[DFT (PBEsol)] tetragonal MgY2Sc in #123 (remark: doubtful: it relaxed to a cell whose proportions differ from the given one's by over 8%): lowest optical phonon at the zone centre (negative if imaginary) = 87.67 cm⁻¹
[vdW-DF-cx] trigonal NaCaLuF6 in #143: volume = 12.0 Å³ per atom
[PET-MAD-S 1.6 (machine-learned potential)] cubic Nb6SbAl in #200: volume = 18.1 Å³ per atom
[AM05+U] trigonal YbMn2Sb2 in #164 (remark: 4f levels left out): calculated band gap = 0.00 eV [measured: band gap = 0.4 eV (single crystal, thermal activation of resistance)]